DFT results

According to r2SCAN+rVV10, Hf4C2NCl2 [P-3m1] has a magnetic moment of 0.00 μB per atom.
According to r2SCAN, Li7Si2 [P-3m1] has a heat of formation of -0.24 eV per atom.
According to r2SCAN, sodium lithium tantalum sulfide (Na₂LiTaS₄) [I4̄2m, tetragonal] has an ε∞ of 4.68, a frequency of the lowest-lying optical mode of 51 cm⁻¹, a max. Gamma-point phonon frequency (incl. LO/TO splitting) of 450 cm⁻¹ and a Na vibrational wavenumber (in phase with its own images) of 119 cm⁻¹.
According to r2SCAN, PbGeTeO₆ [P312, trigonal] has an ion-clamped dielectric constant (r²SCAN) of 4.07.
At the r2SCAN level, lithium tin bromide (LiSnBr₃) [R3c, rhombohedral] shows a magnetic moment of 0.00 μB per atom.
At the HSE06 level, silver iodide [R3m, rhombohedral] shows a computed minimum direct energy gap of 2.02 eV. In the lab, AgI (P63mc) shows a band gap of 2.8 eV.
At the r2SCAN level, RbScSi [P4/nmm] shows a D_calc of 2.76 g cm⁻³, a ΔE vs. competing phases of 235 meV atom⁻¹ and an E_coh per atom of 3.49 eV per atom.
According to r2SCAN, NaMo2O6 [Fm-3m] has a magnetic moment of 0.00 μB per atom.
At the r2SCAN level, potassium thallium tin sulfide (KTl₃SnS₃) [Cc, monoclinic] shows a heat of formation of -0.62 eV per atom.
At the r2SCAN level, Os₂Ag₃Al₃ intermetallic [P4/mmm, tetragonal] shows a computed energy band gap of 0.00 eV.
At the r2SCAN+D4 level, I2O5 [Cmc21] shows an atomic volume of 15.9 A^3/atom.
At the HSE06 level, lead zinc tungstate [R3, rhombohedral] shows a computed minimum direct energy gap of 3.97 eV.
According to r2SCAN, CsAc(CO₃)₂ [C2/c, monoclinic] has a heat of formation of -2.32 eV per atom.
According to r2SCAN+rVV10, for its lowest face, potassium copper sulfide (KCu₂S₂) [I4/mmm, tetragonal] has a surface energy of 0.47 J/m^2 and a WF of 4.54 eV.
According to PBE, RbAgZn [P4/nmm] has a D_calc of 4.40 g cm⁻³, a ΔE vs. competing phases of 70 meV atom⁻¹, an E_coh per atom of 1.43 eV per atom and a density of states at the Fermi level of 0.45 per eV per atom.
According to r2SCAN, ZnGeTeO₆ [P312, trigonal] has an atomic volume of 10.8 A^3/atom.